intermetallic IrPtAl2 (Cmmm) was studied in r2SCAN+SOC, where its density of states within about 0.2 eV of the Fermi level equals 0.225 states/eV per atom and its mean Fermi velocity equals 9.197 10⁵ m/s.

Within r2SCAN+SOC, cuprostibite (dicopper antimonide) is found to have a formation energy of 0.03 eV/atom. Experimentally, it has a formation enthalpy of -2.74 kcal/mol (298 K).

Within PBEsol, CaAl2C2 (P-3m1) is found to have a static dielectric constant of 19.6.

Within optB88-vdW, S4Se6Sn4Ti (P3m1) is found to have a volume of 25.1 Å³/atom.

the lutetium aluminum niobium oxide LuAlNb2O8 (Cm) was studied in SevenNet-l3i5 (machine-learned potential), where its bulk modulus equals 150 GPa.

Within HSE06, argutite (germania) (+2.4% [110] uniaxial strain) is found to have a calculated smallest direct gap of 3.546 eV. As measured, unstrained GeO2 (rutile, P42/mnm) has a band gap of 4.68 eV.

intermetallic YAu5 (P-62m) was studied in HISS, where its bulk modulus equals 119 GPa.

Within HSE12, the cesium gold zinc selenide CsAuZnSe2 (Cmme) (+1.12% [001]/[100] shear strain) is found to have a calculated band gap of 3.05 eV.

Within mTASK, YScIn2N4 (C2/m) (+1.2% biaxial strain in the (001) plane) is found to have a calculated band gap of 2.78 eV.

Cl2HLa (R3m) was studied in rVV10, where its bulk modulus equals 30 GPa.

Within EAM (force field), Au4Pd3 (I4/mmm) (on the lattice of Au4Cu3) (remark: doubtful: it relaxed to a cell whose proportions differ from the given one's by over 8%) is found to have a lowest optical phonon at the zone centre (negative if imaginary) of 54.19 cm⁻¹.

Within PET-MAD-S 1.6 (machine-learned potential), indium tantalate (InTaO4) (C2/m) (-0.75% [010] uniaxial strain) is found to have a volume of 14.2 Å³/atom. Measurements on unstrained InTaO4 (P2/c) find a volume of 11.98 Å³/atom (diffraction).

Hg3Zn3Se4Te2 (Cm) (at 2 GPa) was studied in B1WC, where its calculated band gap equals 0.77 eV.

Within rVV10, ZrSnTi2Te8 (C2/m) is found to have a density of states within about 0.4 eV of the Fermi level of 0.547 states/eV per atom, a shear modulus (Hill average) of 13.49 GPa, a Young's modulus (Hill average) of 35.48 GPa, a highest zone-centre vibration of the computed cell of 218.3 cm⁻¹ and a Poisson's ratio (Hill average) of 0.315.

the strontium iron sulfide SrFe2S4 (I4/m) was studied in PBEsol, where its shear modulus (Hill average) equals 19.55 GPa, its Young's modulus (Hill average) equals 49.94 GPa, its largest spin moment on one atom equals 2.122 μB, its Poisson's ratio (Hill average) equals 0.277, its longitudinal speed of sound in a polycrystal equals 3.970 km/s and its transverse speed of sound in a polycrystal equals 2.204 km/s.

Within SevenNet-0+D3(BJ) (machine-learned potential), AsGaIn2Sb2 (P3m1) (+1.5% isotropic strain within the (0001) plane) is found to have a volume of 31.1 Å³/atom.

the tantalum vanadium nitride TaVN2 (P321) was studied in PBEsol, where its resistivity at 300 K equals 23.2 μΩ cm.

Within PBEsol, the cesium rubidium bismuth fluoride CsRb2BiF6 (R3) (+0.5% isotropic strain within the (0001) plane) (remark: without LO-TO splitting) is found to have a highest zone-center phonon of 415 cm-1.

Y2S3 (R-3) was studied in HSE06, where its calculated band gap equals 3.29 eV. Experiment gives Y2S3 (monoclinic, P21/m) a band gap of 2.58 eV.

Within PBEsol, NaBiS2 (R-3m) (remark: without LO-TO splitting) is found to have a highest zone-center phonon of 330 cm-1.

Al4As4SZn (R3m) (+2.4% isotropic strain within the (0001) plane) was studied in r²SCAN, where its strain normal to the (0001) plane equals -1.149 %.

Within r2SCAN+rVV10, Mo2SSeTe2 (R3m) (-2.4% isotropic strain within the (0001) plane) is found to have a lowest optical phonon at the zone centre (negative if imaginary) of 25.30 cm⁻¹.

Within PBEsol, the barium indium bismuth antimonide Ba2In6BiSb (Amm2) is found to have a density of states within about 0.4 eV of the Fermi level of 0.464 states/eV per atom, a highest zone-centre vibration of the computed cell of 150.5 cm⁻¹ and an energy of mixing from BaIn3Bi and BaIn3Sb in the I4mm structure of 0.781 meV/atom.

spinel MgO4Ti2 was studied in PBEsol, where its volume equals 10.7 Å³/atom.